First-principles data

* BaIn2Te4 (space group I422), (100) surface, 4.2 Å film: HISS E<sub>vac</sub> − E<sub>CBM</sub> 3.43 eV
* Ga<sub>3</sub>Al<sub>2</sub>N<sub>4</sub>P (space group Cm), neutral antisite Al on the Ga sublattice (site 1 of 3), 30-atom cell: HSE06 average nearest-neighbor outward relaxation at the defect site -0.050 Å, maximum atomic displacement in the host lattice 0.052 Å
* Pt<sub>3</sub>Ni<sub>5</sub> (space group R3m), (11-20) slab, 5.3 Å film: MACE-MPA-0 (machine-learned potential) γ<sub>surf</sub> 2.06 J/m^2
* Be2H4BNO3F2 (space group R3): LDA calculated maximum bandgap in the neighbourhood of the Fermi energy 6.040 eV, calculated electronic gap between occupied and empty levels 6.040 eV [expt.: Be2H4BNO3F2 (R32): optical gap = 8.12 eV (UV absorption edge)]
* TaMo<sub>6</sub> (space group R-3), (11-20) slab, 17.6 Å film: r2SCAN average nearest-neighbor distance ⟨d<sub>NN</sub>⟩ 2.661 Å, separation of the film's two opposite outermost atomic planes 16.58 Å, shortest nearest-neighbor distance 2.594 Å
* Ni<sub>10</sub>Sn<sub>3</sub> (space group P6<sub>3</sub>/m), Sb-for-Sn substitution, 1 in 6: optB88-vdW density of states within about 0.4 eV of the Fermi energy 1.129 states/eV per atom
* URhIn (space group P-62m): PBEsol+SOC calculated band gap 0.00 eV
* La<sub>2</sub>Pt<sub>2</sub>SbP (space group P3m1), (11-20) slab, 4.4 Å film: HSE06 (remark: doubtful: this k-mesh is coarse for a metal) IP 3.52 eV
* Hf<sub>4</sub>CuGaC<sub>2</sub> (space group P-6m2), neutral Hf monovacancy (site 1 of 2), 32-atom cell: r2SCAN density of states within about 0.4 eV of the Fermi energy 0.518 states/eV per atom
* Ni<sub>2</sub>Pd<sub>2</sub>Au<sub>3</sub>In<sub>2</sub> (space group Cm): r2SCAN speed of sound (shear waves, polycrystal) 1.564 km/s, Debye temperature from elastic constants 209.7 K
* Sc<sub>4</sub>InAlN<sub>6</sub> (space group Pm), neutral Sc monovacancy (site 1 of 4), 24-atom cell: r2SCAN average nearest-neighbor outward relaxation at the defect site 0.144 Å, maximum atomic displacement in the host lattice 0.163 Å
* Cs<sub>2</sub>BaCd<sub>2</sub>O<sub>4</sub> (space group C2/m), (010) slab, 4.0 Å film: r2SCAN IP 3.17 eV
* Y<sub>8</sub>Ni<sub>4</sub>AlGa<sub>3</sub> (space group I4/mmm): r2SCAN formation energy from the elements -0.48 eV per atom
* Ba<sub>2</sub>Ta<sub>5</sub>O<sub>9</sub> (space group P4/mmm), S-for-O substitution (site 1 of 4), 1 in 18: TM (remark: doubtful: it includes the strain energy of another functional's geometry) energy of substitution 5.28 eV
* TiNb (space group P4/mmm), (110) slab, 14.5 Å film: WC (remark: doubtful: it includes the strain energy of another functional's geometry) γ<sub>surf</sub> 2.15 J/m^2
* Cu<sub>2</sub>ZnBr<sub>4</sub> (space group P-42m): GFN1-xTB (tight binding) (remark: doubtful) orientationally averaged effective hole mass (harmonic average) 3.390 m_0